DFT results

rock-salt ScSb (Fm-3m), biaxially strained by -1% in the (110) plane; DFT-LDA; calculated band gap: 0.00 eV
B2AsSb (P-4m2), biaxially strained by +1.2% in the (001) plane; DFT (PBEsol); transverse sound velocity vt of the polycrystalline aggregate: 4.194 km/s; θD from elastic constants: 545.5 K
TiAgAl2 (P-6m2); DFT (PBEsol); E_f: -0.24 eV/atom
3R-CaSi2; rev-vdW-DF2; mean atomic volume: 22.2 A^3/atom; vs experiment: CaSi2 (P-3m1): volume 22.25 Å³/atom (diffraction)
YGaN2 (P3m1); DFT (PBEsol) (remark: doubtful); static εr: 14.3
CuAu-ordered GaAlN2, biaxially strained by +0.5% in the (001) plane; DFT (PBEsol); shear modulus (VRH average): 111.0 GPa; aggregate Young's modulus Y (VRH): 279.2 GPa; single-crystal elastic constant C11: 377.4 GPa; single-crystal elastic constant C12: 52.11 GPa; single-crystal elastic constant C13: 151.7 GPa
L12 Pt3Sn (Pm-3m); DFT-LDA; mean atomic volume: 15.7 A^3/atom; vs experiment: volume 16.00 Å³/atom (diffraction)
TaRhCoAl (P4mm); r2SCAN meta-GGA; E_f: -0.57 eV/atom
hcp Ti, biaxially strained by -3.6% in the (0001) plane, cell otherwise fixed; r2SCAN meta-GGA (remark: without LO-TO splitting); top zone-centre optical mode: 206 1/cm
SrH2 (Fm-3m); DFT (PBE); mh* (harmonic average over directions): 0.355 m_0
K2MgF4 (I4/mmm); HSE06@PBE; calculated band gap: 8.88 eV
SrAl2 (Fd-3m), in the LaAl2 lattice; PET-OMAD-S (machine-learned potential); frequency of the lowest Γ-point optical mode (negative values denote imaginary frequencies): 138.3 1/cm